Calculated properties

B19 MoRh (#51) by PET-OMAD-S (machine-learned potential) -> B0 248 GPa
MgNbCo2 (P4/mmm) by DFT (r2SCAN) -> min. optical phonon freq. at Γ (imag. as negative) 167.5 cm⁻¹
LiHg2BSe4 (I-4), -3% biaxial strain in the (001) plane by WC -> energy relative to the unstrained structure 9.399 meV atom⁻¹, average in-plane normal stress (+ tensile, − compressive) -2.218 GPa
Ca3In2Sn (#65) by hybrid DFT (HSE06) -> calculated bandgap energy 0.0 eV
Sr2Ca4TeSe5 (#5) by MS0 -> atomic volume 29 Å³/atom
SrGeTeO6 (#149) by HSE06+BSE -> binding energy Eb of the lowest-energy direct exciton 1.263 eV, optical gap (lowest bright exciton) 4.572 eV, refractive index at 589 nm including excitonic effects 1.873
YSc3O8 (#8), -1.6% biaxial strain parallel to (010) by r2SCAN0 -> calculated bandgap energy 6.5 eV
HfPtSi (P63mc) by PET-OMat-S (machine-learned potential) -> atomic volume 17 Å³/atom [experiment: HfPtSi (Pnma): volume 15.91 Å³/atom (diffraction)]
SrCa2LiN (#123) by DFT (r2SCAN) -> intrinsic resistivity at 300 K 21 micro-ohm cm
Al2SbAs (P4/mmm), +2.4% uniaxial strain along [110] by hybrid DFT (HSE06) -> min. optical phonon freq. at Γ (imag. as negative) -110.0 cm⁻¹
BaAl2ZrO6 (P-3m1) by MACE-MPA-0 (machine-learned potential) -> min. optical phonon freq. at Γ (imag. as negative) 69.19 cm⁻¹
AgTaWMo (#47) by DFT (LDA) -> D(E) averaged from about 0.2 eV below to about 0.2 eV above EF 0.804 states/eV per atom, average vF 4.126 10⁵ m/s